{"formula": "orthorhombic ordered Ga0.5Al0.5P", "sg": "Pmc2_1, orthorhombic", "case": "uniaxial [001] strain of +2.4%", "xc": "GFN1-xTB (tight binding)", "elastic strain energy [meV atom⁻¹]": 5.012, "uniaxial stress σ (positive in tension) [GPa]": 3.019}
{"formula": "tetragonal ordered Hf0.25Zr0.75O2", "sg": "P-4m2, tetragonal", "case": "uniaxial [110] strain of +1.6%", "xc": "DFT-r2SCAN", "elastic strain energy [meV atom⁻¹]": 3.727, "uniaxial stress σ (positive in tension) [GPa]": 6.965}
{"formula": "HfTi2SiO8", "sg": "Pmm2", "case": "on the lattice of HfTi2GeO8", "xc": "PW91", "calculated lowest direct band-gap energy E_dir [eV]": 2.000}
{"formula": "hexagonal Be (beryllium)", "sg": "P6_3/mmc, hexagonal", "xc": "r2SCAN+D3(BJ)", "cell volume per atom [Å³/atom]": 7.7, "observed": "volume 8.11 Å³/atom (diffraction)"}